Calculations on Cs2CoRhS4 (Imm2) with HSE06 hybrid DFT yield a maximum atom-resolved spin moment of 2.404 Bohr magnetons.
With M06-SX, we obtain for Na2ScMnSe4 (P2/m) a maximum atom-resolved spin moment of 4.329 Bohr magnetons.
With HISS, we obtain for Na₂LiMoF₆ (Fm3̄m, #225) a maximum atom-resolved spin moment of 1.974 Bohr magnetons.
With r2SCAN+SOC, we obtain for CsNa2CeCl6 (R3) a maximum atom-resolved spin moment of 0.985 Bohr magnetons and a magnitude of the largest atomic orbital magnetic moment of 0.199 Bohr magnetons.
With DFT-LDA, we obtain for Cs₂MoOI₅ (I4mm, #107) (remark: not the ground state) a maximum atom-resolved spin moment of 0.899 Bohr magnetons.
Calculations on Fr2CsCuF6 (Fm-3m) (on the lattice of Fr2CsAgF6) with DFT-LDA yield a maximum atom-resolved spin moment of 1.049 Bohr magnetons.
Calculations on MnNiPdS6 (P312) with HSE06 hybrid DFT (remark: not the ground state) yield a maximum atom-resolved spin moment of 3.312 Bohr magnetons.
With HSE12s, we obtain for Ba2MnTeO6 (Fm-3m) (remark: not the ground state) a maximum atom-resolved spin moment of 4.491 Bohr magnetons. In the lab, Ba2MnTeO6 (Fm-3m) shows an ordered moment of 4.34 μB (for Mn, 2.1 K, neutron powder diffraction).
With HISS, we obtain for CoZrF6 (R-3) a maximum atom-resolved spin moment of 2.766 Bohr magnetons.
With TASK, we obtain for LiRuF₆ (R3̄, #148) a maximum atom-resolved spin moment of 2.270 Bohr magnetons.
With optB86b-vdW+U, we obtain for LaMnSbO₆ (P312, #149) (-2% biaxial strain parallel to (101̄0)) a maximum atom-resolved spin moment of 2.988 Bohr magnetons.
Calculations on Fe₂IrAu (C2/m, #12) with HSE06 hybrid DFT (remark: doubtful: this method may have relaxed the cell to another structure than the given one) yield a maximum atom-resolved spin moment of 3.516 Bohr magnetons.
With r2SCAN meta-GGA, we obtain for Na₂NiO₂ (P3̄m1, #164) a maximum atom-resolved spin moment of 1.368 Bohr magnetons.
With HSE06 hybrid DFT, we obtain for Na₂RuClBr₅ (I4mm, #107) a maximum atom-resolved spin moment of 1.503 Bohr magnetons.
With PBEsol+U, we obtain for La₂Cr₂O₃S₂ (I4/mmm, #139) (remark: not the ground state) a maximum atom-resolved spin moment of 3.767 Bohr magnetons.
Calculations on CaLa₂CrO₆ (R3̄, #148) with r2SCAN meta-GGA yield a maximum atom-resolved spin moment of 1.827 Bohr magnetons.